Calculated properties

Formula & Space group & System & Method & Remark & Result & experimental value \\
\hline
In₂BAs₂Sb & Imm2 & - & PET-OMat-S+D3(BJ) (machine-learned potential) & - & bulk modulus K 63 GPa & - \\
gallium oxide (Ga₂O₃) & Ia3̄ & P = 3 GPa & GFN1-xTB (tight binding) & - & average volume per atom 10.6 Å³/atom & Ga2O3 (C2/m) at ambient pressure: volume 10.44 Å³/atom (273 K, diffraction) \\
AgSn2 & Fm-3m & -0.8% biaxial strain in the (111) plane & r²SCAN & without LO-TO splitting & maximum zone-center phonon frequency (no LO-TO splitting) 115 cm^-1 & - \\
CaIn₂GaAl & I4̄m2 & - & PBEsol+D3(BJ) & - & heat of formation -0.21 eV/atom & - \\
CsAlSi & P-6m2 & - & PET-MAD-S 1.6 (machine-learned potential) & - & heat of formation -0.07 eV/atom & - \\
TaW₃ & P4/mmm & - & GGA-PBEsol & - & ρλ figure of merit for basal-plane transport 8.981 10⁻¹⁶ Ω m²; (ρλ)_c 8.871 10⁻¹⁶ Ω m² & - \\
Zn3HgS2Se2 & R3m & - & SevenNet-0 (machine-learned potential) & - & average volume per atom 23.5 Å³/atom & - \\
K₃HCl₂ & P3̄m1 & - & LDA & - & ε_∞ (isotropic average) 2.541; static refractive index n(0) averaged over directions 1.594; Δn (n_e − n_o) -0.004 & - \\